| crystal | space group | system | method | remark | result | lab value |
|---|---|---|---|---|---|---|
| Mg3Pd13Sb2 | #123 | pH: 7 | a Pourbaix diagram (r²SCAN, with tabulated energies of ions and oxides) | - | driving force to decompose in water at pH 7 and 0 V 0.43 eV per atom; share of its atoms other than O and H that dissolve or leave as gas at pH 7 and 0 V 17 %; volume of the solids with oxygen that it turns into at pH 7 and 0 V, over its own 0.0 | - |
| LaScRu4 | #164 | - | DFT (PBE) | - | density 9.18 g/cm³; energy above competing phases 28 meV/atom; cohesive energy 6.12 eV/atom; states at Fermi level 1.06 per eV per atom | - |
| LiIn2S3I | Cm | - | r²SCAN+rVV10 | - | formation energy -0.9 eV/atom | - |
| NiGaSi | F-43m | (110) surface, no spin | r2SCAN meta-GGA | - | surface energy 1.5 J/m2 | - |
| KRhP | #129 | - | vdW-DF3-opt2 | - | density 3.70 g/cm³; energy above competing phases -13 meV/atom; states at Fermi level 0.57 per eV per atom | - |
| YbAu2 | I4/mmm | - | r²SCAN+rVV10 | - | volume 20 Å³/atom | volume 19.54 Å³/atom (diffraction) |
| Au on Pd(100) at −2% strain, at 318 K and 0.05 ML/s | - | - | PBE hop and exchange barriers with kinetic Monte Carlo | - | atoms swapped into the seed 0.0 % | - |
| LiPt2Ga(111) surface | #225 | - | DFT (PBE) | - | work function 3.5 eV | - |
| O-doped Al12Ga36N48 under +1.5% strain | - | - | VASP (PBEsol, Makov-Payne) | - | (+/−) depth -0.790 eV; correlation energy U 1.65 eV | - |
| La2TeI2 | #166 | - | vdW-DF3-opt2 | - | depth of a free layer's highest filled level below the vacuum's 3.99 eV; step in the vacuum level across a free layer 0.00 eV; calculated excess of a free layer's band gap over the crystal's 0.00 eV; net moment of a free layer 0 μB per nm² | - |
| GaO(OH) | #160 | - | r2SCAN meta-GGA | - | electronic permittivity 3.28; lowest optical vibration at Γ 295 cm⁻¹; highest vibration at Γ, with the longitudinal shift 3015 cm⁻¹ | - |
| UAsTe | #129 | - | r2SCAN meta-GGA | the magnetic order is undecided | largest atomic moment 2.42 μB; magnetisation 0.38 T; size of the spin polarisation at Fermi level 82 %; lead of parallel spins over the best other order 1 meV per magnetic atom | UAsTe (I4/mmm): ordered moment 1.29 μB (for U, neutron diffraction); UAsTe (I4/mmm): saturation moment per atom 0.43 μB (magnetization) |
| ThPt6B2 | #187 | - | r2SCAN meta-GGA | - | net magnetic moment 0.0 μB/atom | - |
| CaAl2Ge2 | P-3m1 | (10-11) surface | DFT (PBE) | - | work function 3.6 eV | - |
| ZrO2: monoclinic ZrO2 with 1 C and 2 Y added, and 2 Zr removed, structure 995e4f | - | - | Our DFT code (PBEsol) | - | energy from the start -0.92 eV | - |
| bcc W | - | - | r2SCAN meta-GGA | - | density 19.19 g/cm³; energy above competing phases -1 meV/atom; cohesive energy 7.97 eV/atom; states at Fermi level 0.38 per eV per atom | density 19.3 g/cm³ (bulk), cohesive energy 8.808 eV per atom (sublimation enthalpy to atoms at 298 K) |
| LuRhBi | #216 | - | r²SCAN+rVV10 | - | volume 23 Å³/atom | - |
| RbAcTiO4 | #19 | - | r2SCAN meta-GGA | - | formation energy -3.2 eV/atom | - |
| H–Si–CH2–Si–Br dimers at +1% strain | - | - | r²SCAN ΔSCF with a full core hole | - | Si 2p shift of the right atom 1.12 eV | - |
| Cs2Mg2(SO4)3 | #198 | - | DD-r²SCANH with spin-orbit coupling | - | calculated band gap 10.5 eV | - |
| Nd4N2Se3 | #12 | - | r2SCAN meta-GGA | - | volume 26 Å³/atom | Nd4N2Se3 (C2/c): volume 23.47 Å³/atom (diffraction) |
| NbPt2(110) surface | #71 | - | DFT (PBE) | - | work function 4.8 eV | - |
| K2ZnO2 | #72 | - | an optimally tuned hybrid with spin-orbit coupling | - | calculated band gap 4.9 eV | - |
| NaLa16Cu15O16S16 | #121 | - | HSE06 hybrid DFT | - | density 6.00 g/cm³ | - |